DFT results

Formula  Space group  Case  observed  Theory  Remark  Result
intermetallic Pt2AgCu5  P4/mmm  -  -  PBEsol  -  bulk elastic modulus 190 GPa
Al2PBi  I-42d  -  -  PBEsol  -  ΔHf -0.19 eV/atom
intermetallic Ta4Cr3  P6/mmm  +3.6% [0001] uniaxial strain  -  LDA  -  density of states N(E) averaged over approximately EF ± 0.2 eV 0.861 states/eV per atom
intermetallic NbRu3  I4/mmm  -  -  HSE06  doubtful: it includes the strain energy of another functional's geometry  energy relative to the P63/mmc phase 73.30 meV atom⁻¹
LaYMo2N6  Pm  +2.4% uniaxial strain along [001]  -  PBEsol  without LO-TO splitting  ω_max(Γ) 928 cm^-1
calcium iridium manganese silicide CaIrMnSi2  I-4m2  -  -  r²SCAN+rVV10  -  net magnetization 0.54 μ_B/atom
tetragonal TiSrO3  -  -1% [100] uniaxial strain  unstrained TiSrO3 (perovskite, I4/mcm): band gap = 3.26 eV (single crystal, 3 K, optical absorption)  PBEsol  -  calculated smallest direct gap 1.990 eV
CdPbCaO2Cl2  Cm  -  -  WC  doubtful: it includes the strain energy of another functional's geometry  ΔHf -1.71 eV/atom
barium lutetium oxide Ba3Lu4O9  R32  -  Ba3Lu4O9 (R3): volume = 16.24 Å³/atom (diffraction)  PET-OMAD-S+D3(BJ) (machine-learned potential)  -  cell volume per atom 15.5 Å³ per atom
intermetallic Ti5Pt  Cmmm  -  -  MACE-MPA-0 (machine-learned potential)  -  minimum optical phonon frequency ω_min at the Γ point (imaginary modes negative) 84.97 cm^-1
3R-WS2  R3m  P = 1.5 GPa  WS2 (3R, R3m) at ambient pressure: optical gap = 2.07 eV  HSEsol  -  calculated band gap Eg 1.41 eV
LaScO3  P21/m  -  LaScO3 (Pnma): static permittivity = 30 (298 K)  PBEsol  -  total (electronic + ionic) dielectric constant 15.5